{"formula": "Rh9BiP5", "sg": "No. 1", "case": "middle impurity pair", "xc": "r2SCAN", "density of states within about 0.4 eV of the Fermi level [states/eV per atom]": 0.344}
{"formula": "Ba4ZnAl", "sg": "No. 123", "case": "neutral Ar at an interstitial site (Ar_i), 24 atoms/cell", "xc": "r2SCAN+SOC", "density of states within about 0.4 eV of the Fermi level [states/eV per atom]": 0.836}
{"formula": "V11Ru", "sg": "No. 12", "case": "Mn atom occupying a vanadium lattice site (Mn_V) (site 1 of 5), 1-in-22 replacement", "xc": "HSE06", "density of states within about 0.4 eV of the Fermi level [states/eV per atom]": 0.868}
{"formula": "Y8BTe4S3", "sg": "No. 166", "case": "neutral Te vacancy (V_Te) (site 1 of 2), 32 atoms/cell", "xc": "PBEsol", "density of states within about 0.4 eV of the Fermi level [states/eV per atom]": 0.413}
{"formula": "MnCo2Ge", "sg": "Fm-3m", "xc": "BEEF-vdW", "density of states within about 0.4 eV of the Fermi level [states/eV per atom]": 0.363, "spin polarisation near the Fermi level [%]": 76.21, "largest spin moment on one atom [μB]": 3.026, "measured": "ordered moment 3.25 μB (for Mn, XMCD)"}
{"formula": "Sc2Rh4Pt2B", "sg": "No. 139", "xc": "rev-vdW-DF2", "density of states within about 0.4 eV of the Fermi level [states/eV per atom]": 0.625}
{"formula": "Sc8C3Se4O", "sg": "No. 166", "xc": "HSE06", "density of states within about 0.4 eV of the Fermi level [states/eV per atom]": 0.242}
{"formula": "Bi2Sn3As6", "sg": "No. 8", "xc": "LDA", "density of states within about 0.4 eV of the Fermi level [states/eV per atom]": 0.290}
{"formula": "Hf4ZrCN4", "sg": "No. 107", "xc": "r2SCAN", "remark": "doubtful", "density of states within about 0.4 eV of the Fermi level [states/eV per atom]": 0.253}
{"formula": "YTiCu5Pd", "sg": "No. 25", "xc": "WC", "density of states within about 0.4 eV of the Fermi level [states/eV per atom]": 0.599}
{"formula": "HfFePtAl", "sg": "No. 216", "case": "Ga atom occupying an Al lattice site (Ga_Al), 1-in-8 replacement", "xc": "r2SCAN", "density of states within about 0.4 eV of the Fermi level [states/eV per atom]": 0.553, "spin polarisation near the Fermi level [%]": 5.56, "net spin moment of the cell [μB]": 8.128, "largest spin moment on one atom [μB]": 1.411}
{"formula": "Sc9ZrAl2", "sg": "No. 123", "xc": "r2SCAN", "density of states within about 0.4 eV of the Fermi level [states/eV per atom]": 1.245}
{"formula": "BaRhPtIn2", "sg": "No. 129", "case": "neutral Pt vacancy (V_Pt), 30 atoms/cell", "xc": "MS1", "density of states within about 0.4 eV of the Fermi level [states/eV per atom]": 0.492}
{"formula": "Pd9Au2Ag", "sg": "No. 123", "case": "neutral N at an interstitial site (N_i), 24 atoms/cell", "xc": "r2SCAN-L", "density of states within about 0.4 eV of the Fermi level [states/eV per atom]": 1.041}
{"formula": "Y4ZrN5", "sg": "No. 87", "case": "neutral Y vacancy (V_Y), 30 atoms/cell", "xc": "HISS", "density of states within about 0.4 eV of the Fermi level [states/eV per atom]": 0.000}
{"formula": "CrSnO2", "sg": "No. 166", "case": "neutral Cr vacancy (V_Cr), 28 atoms/cell", "xc": "r2SCAN", "density of states within about 0.4 eV of the Fermi level [states/eV per atom]": 0.276, "spin polarisation near the Fermi level [%]": 64.88, "net spin moment of the cell [μB]": 16.17, "largest spin moment on one atom [μB]": 2.437}